Simulation summary

Compound  Space group  Case  Method  Remark  Result  measured
4H-ZnS  -  -  PET-OMat-S (machine-learned potential)  -  lowest zone-center optical phonon frequency (negative if imaginary) 58.33 cm-1  -
rhombohedral GaBAs$_2$  R3m, rhombohedral  -  PET-OMAD-S (machine-learned potential)  -  lowest zone-center optical phonon frequency (negative if imaginary) 76.95 cm-1  -
monoclinic MgZn$_4$O$_5$  C2/m, monoclinic  -  GGA-PBEsol  -  lowest zone-center optical phonon frequency (negative if imaginary) 122.2 cm-1; average high-frequency dielectric constant 4.914; n$_{avg}$ (long-wavelength limit, mean over directions) 2.217  -
cubic ScIn$_3$N$_4$  Pm$\bar{3}$m, cubic  -3% biaxial strain parallel to (001)  GGA-PBE  -  lowest zone-center optical phonon frequency (negative if imaginary) -56.85 cm-1  -
rhombohedral As$_2$S$_3$  R$\bar{3}$m, rhombohedral  -  PET-MAD-S 1.6+D3(BJ) (machine-learned potential)  -  lowest zone-center optical phonon frequency (negative if imaginary) 39.99 cm-1  -
orthorhombic MgZn$_2$HgSe$_4$  Pmm2, orthorhombic  (001) in-plane biaxial strain of +1%, no out-of-plane cell relaxation  GGA-PBE  -  lowest zone-center optical phonon frequency (negative if imaginary) 27.79 cm-1  -
orthorhombic BaCa$_2$Sb$_2$  Cmc2$_1$, orthorhombic  -  MACE-MPA-0 (machine-learned potential)  -  lowest zone-center optical phonon frequency (negative if imaginary) 51.09 cm-1  -
RuTeSe  Pmn21  -  MACE-MPA-0 (machine-learned potential)  -  lowest zone-center optical phonon frequency (negative if imaginary) 95.24 cm-1  -
tetragonal Cu$_2$PbGeS$_4$  I$\bar{4}$, tetragonal  +1.2% biaxial strain parallel to (001)  PET-MAD-S 1.6 (machine-learned potential)  -  lowest zone-center optical phonon frequency (negative if imaginary) 34.47 cm-1  -
hexagonal TiCu  P6$_3$/mmc, hexagonal  -  r²SCAN  doubtful  lowest zone-center optical phonon frequency (negative if imaginary) 121.5 cm-1  -
trigonal MgZnSe$_2$  P3m1, trigonal  -  GGA-PBEsol  -  lowest zone-center optical phonon frequency (negative if imaginary) 49.42 cm-1; average high-frequency dielectric constant 5.977  -
hexagonal TaWMoN$_3$  P$\bar{6}$, hexagonal  -  MACE-MPA-0 (machine-learned potential)  -  lowest zone-center optical phonon frequency (negative if imaginary) 36.09 cm-1  -
trigonal Cd$_5$MgS$_3$Se$_3$  P3m1, trigonal  -  GGA-PBEsol  -  lowest zone-center optical phonon frequency (negative if imaginary) 22.78 cm-1  -
wurtzite CuCl  P6$_3$mc, hexagonal  -  GFN1-xTB (tight binding)  -  lowest zone-center optical phonon frequency (negative if imaginary) 50.82 cm-1  -
trigonal SnGe$_4$Si  P3m1, trigonal  -  r²SCAN  -  lowest zone-center optical phonon frequency (negative if imaginary) 49.42 cm-1  -
trigonal MoSeTe  P$\bar{3}$m1, trigonal  -  optB88-vdW  -  lowest zone-center optical phonon frequency (negative if imaginary) 18.50 cm-1  -
rhombohedral LiSbS$_2$  R$\bar{3}$m, rhombohedral  -  GGA-PBEsol  -  lowest zone-center optical phonon frequency (negative if imaginary) 59.83 cm-1  -
hexagonal ReC$_2$  P6$_3$/mmc, hexagonal  -  GGA-PBEsol  -  lowest zone-center optical phonon frequency (negative if imaginary) -65.23 cm-1  -
monoclinic YLuTa$_2$O$_8$  P2, monoclinic  -  SevenNet-l3i5 (machine-learned potential)  -  lowest zone-center optical phonon frequency (negative if imaginary) 70.00 cm-1  -
WPt  P4/mmm  -1.5% uniaxial strain along [110]  EAM (force field)  -  lowest zone-center optical phonon frequency (negative if imaginary) 74.95 cm-1  -
rutile GeO$_2$  P4$_2$/mnm, tetragonal  P = 5 GPa  r2SCAN+D3(BJ)-ATM  -  lowest zone-center optical phonon frequency (negative if imaginary) 155.8 cm-1; average high-frequency dielectric constant 3.929; n$_{avg}$ (long-wavelength limit, mean over directions) 1.982  GeO2 (P42/mnm) at ambient pressure: electronic permittivity = 4.4 (along c); GeO2 (tetragonal, rutile, P42/mnm) at ambient pressure: refractive index = 2.05
InS  -  sheet, +1.5% biaxial strain in its plane  PET-OMat-S (machine-learned potential)  -  lowest zone-center optical phonon frequency (negative if imaginary) 42.34 cm-1  -
TeSe  P3221  +1.6% biaxial strain in the (0001) plane  DFT-LDA  -  lowest zone-center optical phonon frequency (negative if imaginary) 41.15 cm-1  -
GeBi2Se2Te2  Imm2  -  PET-OMAD-S (machine-learned potential)  -  lowest zone-center optical phonon frequency (negative if imaginary) -96.47 cm-1  -